Stillinger-Weber (force field) predicts that trigonal HgZn<sub>2</sub>SeTe<sub>2</sub> in P3m1 has a mean atomic volume of 28.3 Å³/atom.
PET-OMat-S (machine-learned potential) predicts that BaCu2S2 in I4/mmm has a mean atomic volume of 19.4 Å³/atom. Experiment gives BaCu2S2 (Pnma) a volume of 19.67 Å³/atom (diffraction).
optB88-vdW gives GaN (+1.2% [1-100] uniaxial strain) a mean atomic volume of 11.9 Å³/atom. Measurements on unstrained GaN (P63mc) find a volume of 11.52 Å³/atom (diffraction).
DFT-LDA gives cubic Ga<sub>4</sub>PN<sub>3</sub> in P-43m (at 10 GPa) a mean atomic volume of 12.3 Å³/atom.
PW91 gives BaLa2TiO6 in R32 (at 2 GPa) a mean atomic volume of 17.7 Å³/atom.
MACE-MPA-0 (machine-learned potential) predicts that trigonal Ga<sub>2</sub>Al<sub>4</sub>PAs<sub>5</sub> in P3m1 has a mean atomic volume of 23.1 Å³/atom.
PET-OMat-S (machine-learned potential) predicts that rhombohedral InGaZnO<sub>4</sub> in R3m (+0.75% [1-100] uniaxial strain) has a mean atomic volume of 12.2 Å³/atom.
PET-MAD-S 1.6 (machine-learned potential) gives orthorhombic Ga<sub>2</sub>S<sub>2</sub>Se in Imm2 a mean atomic volume of 22.9 Å³/atom.
PET-MAD-S 1.6 (machine-learned potential) gives trigonal HfZrN<sub>2</sub> in P3m1 a mean atomic volume of 11.8 Å³/atom.
PBE+U gives trigonal Ba<sub>6</sub>IrMn<sub>5</sub>O<sub>18</sub> in P3m1 a mean atomic volume of 13.5 Å³/atom.
GGA-PBEsol gives C11b Cr<sub>2</sub>Al in I4/mmm a mean atomic volume of 12.2 Å³/atom.
GGA-PBEsol predicts that trigonal Na<sub>2</sub>PO<sub>8</sub>Cl in P3 (+1.5% [0001] uniaxial strain) has a mean atomic volume of 25.7 Å³/atom.
PET-OMAD-S+D3(BJ) (machine-learned potential) predicts that HfZrSe4 in P-3m1 has a mean atomic volume of 22.5 Å³/atom.
GGA-PBE gives monoclinic Pb<sub>2</sub>TeO<sub>5</sub> in C2/m a mean atomic volume of 18.9 Å³/atom. In the lab, Pb2TeO5 (Cc) shows a volume of 14.62 Å³/atom (diffraction).
PET-OMat-S (machine-learned potential) gives monoclinic SnGe<sub>5</sub>N<sub>8</sub> in Pm ((001) biaxial strain, ε = -1.2%) a mean atomic volume of 13.2 Å³/atom.
MACE-MPA-0 (machine-learned potential) gives BaHfS2 in R3m a mean atomic volume of 30.8 Å³/atom.
GGA-PBE gives ZrCoBi in F-43m a mean atomic volume of 20.0 Å³/atom.
revPBE+D3 gives orthorhombic AlB<sub>3</sub>N<sub>4</sub> in Imm2 (at 4.5 GPa) a mean atomic volume of 8.9 Å³/atom.
GFN1-xTB (tight binding) gives tetragonal Sn<sub>2</sub>GeSi in P-4m2 a mean atomic volume of 27.9 Å³/atom.
SevenNet-0 (machine-learned potential) gives Mg3CuO4 in Pm-3m a mean atomic volume of 9.6 Å³/atom.
RPBE predicts that rock-salt HfN in Fm-3m has a mean atomic volume of 12.0 Å³/atom. In the lab, it shows a volume of 11.53 Å³/atom (diffraction).
PET-OMat-S (machine-learned potential) gives tetragonal Sc<sub>2</sub>O<sub>3</sub> in P-4m2 a mean atomic volume of 13.1 Å³/atom. As measured, Sc2O3 (Ia-3) has a volume of 11.96 Å³/atom (diffraction).
GGA-PBEsol predicts that B20 RuSi has a mean atomic volume of 12.9 Å³/atom.
MACE-MPA-0+D3(BJ) (machine-learned potential) gives beta-InSe in P63/mmc (+1.5% biaxial strain in the (0001) plane) a mean atomic volume of 31.0 Å³/atom.
PET-OMAD-S (machine-learned potential) predicts that tetragonal W<sub>3</sub>MoO<sub>12</sub> in P4 ((001) biaxial strain, ε = -1.5%) has a mean atomic volume of 13.3 Å³/atom.
GFN1-xTB (tight binding) gives wurtzite GaAs a mean atomic volume of 24.1 Å³/atom. As measured, GaAs (F-43m) has a volume of 22.59 Å³/atom (diffraction).
GGA-PBEsol predicts that LaIr2Si2 in I4/mmm has a mean atomic volume of 17.3 Å³/atom. In experiments on LaIr2Si2 (I4/mmm), the volume is 17.18 Å³/atom (diffraction).
GGA-PBE predicts that cubic GeS in Fm-3m (at 15 GPa) has a mean atomic volume of 16.9 Å³/atom. Experimentally, GeS (Pnma) at ambient pressure has a volume of 20.48 Å³/atom (diffraction).
r2SCAN meta-GGA predicts that orthorhombic Ca<sub>5</sub>Ga<sub>2</sub>As<sub>6</sub> in Pbam (at 1 GPa) has a mean atomic volume of 23.5 Å³/atom. Experimentally, Ca5Ga2As6 (Pbam) at ambient pressure has a volume of 23.90 Å³/atom (diffraction).
DFT-LDA predicts that cubic CaMgFeH<sub>6</sub> in F-43m has a mean atomic volume of 7.9 Å³/atom.
PET-OMAD-S (machine-learned potential) gives orthorhombic In<sub>3</sub>Ga in Cmmm (remark: doubtful: it relaxed to a cell whose proportions differ from the given one's by over 8%) a mean atomic volume of 23.7 Å³/atom.
PET-OMat-S (machine-learned potential) gives Chevrel-phase Mo<sub>6</sub>TlSe<sub>8</sub> a mean atomic volume of 22.6 Å³/atom.